Computed values

| Formula | Space group | Method | Result | observed |
|---|---|---|---|---|
| KTiBr5 | R32, rhombohedral | HSE06 | calculated least direct gap 2.88 eV | - |
| KAgPdBr6 | R3, rhombohedral | r2SCAN | calculated least direct gap 0.85 eV | - |
| CuFeSeI | P3m1, trigonal | HSE06 | calculated least direct gap 2.31 eV | - |
| InGaSeS | P-3m1 | HSE06+D3 | calculated least direct gap 1.71 eV; density 5.00 g/cm³; energy above competing phases 41 meV/atom | - |
| zircon-type LuPO4 | I41/amd | HSE06 | calculated least direct gap 8.03 eV | optical gap 8.6 eV (host exciton creation energy) |
| Bi2HgO2Se2 | C2/m, monoclinic | HSE06+D3 | calculated least direct gap 2.45 eV; density 9.38 g/cm³; energy above competing phases 39 meV/atom | - |
| CrPS3 | P31m, trigonal | r2SCAN | calculated least direct gap 0.96 eV | - |
| YBiCl6 | P-6, hexagonal | HSE06 | calculated least direct gap 4.41 eV | - |